Computed values

tetragonal Co3 Ir1 Nb4 [I4/mmm, #139], -1.5% uniaxial strain along [110] by r2SCAN -> lattice constant a 5.577 Å, lattice constant c 7.422 Å, density 10.66 g/cm³, mean distance to the nearest neighbour 2.689 Å, shortest distance from Co to its first shell of neighbours 2.689 Å, longest distance from Co to its first shell of neighbours 2.789 Å
LiN3 [C2/m] by r2SCAN -> lattice constant a 5.510 Å, lattice constant b 3.277 Å, lattice constant c 4.832 Å, density 1.927 g/cm³, mean distance to the nearest neighbour 1.425 Å, β of the conventional cell 104.7 °; vs experiment: a = 5.627, b = 3.319, c = 4.979 Å (on the paper's own axes), density 1.8 g/cm³
cubic Ir1 Mo1 Nb1 Zr1 [F-43m, #216] by r2SCAN -> lattice constant a 6.487 Å, density 11.49 g/cm³, mean distance to the nearest neighbour 2.809 Å
marcasite-type iron diselenide, +2% biaxial strain in the (010) plane by r2SCAN -> lattice constant a 4.878 Å, lattice constant b 5.730 Å, lattice constant c 3.654 Å, density 6.951 g/cm³, mean distance to the nearest neighbour 2.367 Å, shortest distance from Se to its first shell of neighbours 2.367 Å; vs experiment: FeSe2 (oP6, Pnnm): a = 4.8 Å (on the paper's own axes); unstrained FeSe2 (ferroselite, Pnnm): density 7.139 g/cm³ (calculated from measured cell, X-ray)
Ti4In3 [P6/mmm] by PBEsol -> lattice constant a 5.488 Å, lattice constant c 4.975 Å, density 6.857 g/cm³, mean distance to the nearest neighbour 2.658 Å
monoclinic Al1 Ga1 Te3 [Cc, #9], +2% biaxial strain in the (100) plane by HSE06 -> lattice constant a 7.404 Å, lattice constant b 12.91 Å, lattice constant c 7.573 Å, density 4.743 g/cm³, mean distance to the nearest neighbour 2.604 Å, shortest distance from Te to its first shell of neighbours 2.561 Å
hexagonal silicon carbide [P-6m2, #187], at 4 GPa by r2SCAN+rVV10 -> lattice constant a 3.065 Å, lattice constant c 6.242 Å, density 2.623 g/cm³, mean distance to the nearest neighbour 1.769 Å, shortest distance from Si to its first shell of neighbours 1.769 Å, longest distance from Si to its first shell of neighbours 1.769 Å; vs experiment: SiC (hexagonal or cubic) at ambient pressure: density 3.217 g/cm³
tetragonal gallium vanadate [I-4, #82], at 2 GPa by HSE06 (remark: doubtful: two programs disagree under PBEsol) -> lattice constant a 5.083 Å, lattice constant c 8.028 Å
IF3 [Cmc21], at 1 GPa by rVV10 -> lattice constant a 5.284 Å, lattice constant b 7.371 Å, lattice constant c 6.735 Å, density 4.657 g/cm³, mean distance to the nearest neighbour 2.012 Å, shortest distance from F to its first shell of neighbours 1.940 Å
Rb2SeBr4 [I4/mmm] by r2SCAN -> lattice constant a 7.691 Å, lattice constant c 9.105 Å, density 3.512 g/cm³, mean distance to the nearest neighbour 2.885 Å, shortest distance from Se to its first shell of neighbours 2.620 Å, longest distance from Se to its first shell of neighbours 2.620 Å
trigonal Ga3 In1 S1 Te3 [P3m1, #156], +1% biaxial strain in the (0001) plane by r2SCAN+D3(BJ) -> lattice constant a 4.067 Å, lattice constant c 16.68 Å, density 5.134 g/cm³, mean distance to the nearest neighbour 2.575 Å, shortest distance from S to its first shell of neighbours 2.570 Å, longest distance from S to its first shell of neighbours 2.570 Å
trigonal In2 N3 Sc1 [P3m1, #156], +2% biaxial strain in the (0001) plane by r2SCAN -> lattice constant a 3.588 Å, lattice constant c 8.422 Å, density 5.599 g/cm³, mean distance to the nearest neighbour 2.142 Å, shortest distance from In to its first shell of neighbours 2.167 Å, longest distance from In to its first shell of neighbours 2.189 Å
triclinic Al1 Cl7 Se1 [P1, #1], at 8 GPa by r2SCAN+D3(BJ) -> lattice constant a 5.764 Å, lattice constant b 7.518 Å, lattice constant c 8.847 Å, density 3.169 g/cm³, mean distance to the nearest neighbour 2.124 Å, shortest distance from Se to its first shell of neighbours 2.141 Å
LaNiAl4Ge2 [R-3m], -1% biaxial strain in the (0001) plane by r2SCAN -> lattice constant a 4.081 Å, lattice constant c 31.95 Å, density 4.873 g/cm³, mean distance to the nearest neighbour 2.531 Å, shortest distance from Ge to its first shell of neighbours 2.553 Å, longest distance from Ge to its first shell of neighbours 3.060 Å
Mg3ZnO4 [Pm-3m], -3% uniaxial strain along [111] by r2SCAN -> lattice constant a 4.194 Å, density 4.557 g/cm³, mean distance to the nearest neighbour 2.097 Å, shortest distance from Zn to its first shell of neighbours 2.097 Å, longest distance from Zn to its first shell of neighbours 2.097 Å, mean transverse strain 0.617 %
delafossite silver aluminate [R-3m, #166] by r2SCAN -> lattice constant a 2.879 Å, lattice constant c 18.38 Å, density 6.298 g/cm³, mean distance to the nearest neighbour 1.965 Å, shortest distance from Ag to its first shell of neighbours 2.110 Å, longest distance from Ag to its first shell of neighbours 2.110 Å; vs experiment: a = 2.887, c = 18.316 Å (3-layer polytype, powder XRD)
Pd4AuIn [C2/m], at 6 GPa by r2SCAN -> lattice constant a 8.830 Å, lattice constant b 3.897 Å, lattice constant c 5.694 Å, density 13.17 g/cm³, mean distance to the nearest neighbour 2.780 Å, shortest distance from In to its first shell of neighbours 2.777 Å
HfTiNbN3 [I4mm] by r2SCAN -> lattice constant a 3.109 Å, lattice constant c 13.37 Å, density 9.287 g/cm³, mean distance to the nearest neighbour 2.141 Å, shortest distance from Ti to its first shell of neighbours 2.129 Å, longest distance from Ti to its first shell of neighbours 2.354 Å
orthorhombic Mn1 W3 [Cmmm, #65] by r2SCAN -> lattice constant a 3.167 Å, lattice constant b 4.404 Å, lattice constant c 8.690 Å, density 16.62 g/cm³, mean distance to the nearest neighbour 2.649 Å
rhombohedral Be1 Hg3 S3 Te1 [R3m, #160], -1.6% uniaxial strain along [1-100] by HSE06 -> lattice constant a 8.060 Å, lattice constant c 10.35 Å, density 7.059 g/cm³, mean distance to the nearest neighbour 2.307 Å, shortest distance from Hg to its first shell of neighbours 2.483 Å, longest distance from Hg to its first shell of neighbours 2.739 Å
monoclinic Hf1 Y2 Zn3 [C2/m, #12] by r2SCAN -> lattice constant a 8.480 Å, lattice constant b 4.894 Å, lattice constant c 6.011 Å, density 7.354 g/cm³, mean distance to the nearest neighbour 2.940 Å, mean distance from Hf to its 8 nearest neighbours 2.993 Å
monoclinic Ge3 O8 Zn2 [C2/m, #12] by r2SCAN -> lattice constant a 9.795 Å, lattice constant b 5.693 Å, lattice constant c 4.926 Å, density 5.880 g/cm³, mean distance to the nearest neighbour 1.888 Å, β of the conventional cell 101.5 °; vs experiment: Ge3 O8 Zn2 (ordered spinel, P4332): density 5.72 g/cm³ (X-ray density)
GaAl6BN8 [P-4m2], +2% biaxial strain in the (001) plane by r2SCAN -> lattice constant a 6.209 Å, lattice constant c 4.188 Å, density 3.646 g/cm³, mean distance to the nearest neighbour 1.814 Å, shortest distance from Ga to its first shell of neighbours 1.961 Å, longest distance from Ga to its first shell of neighbours 1.961 Å
monoclinic Ge1 In2 Pb1 Te2 [Cm, #8], +2% biaxial strain in the (001) plane by rVV10 -> lattice constant a 7.948 Å, lattice constant b 4.587 Å, lattice constant c 12.54 Å, density 5.681 g/cm³, mean distance to the nearest neighbour 2.834 Å, shortest distance from Ge to its first shell of neighbours 2.685 Å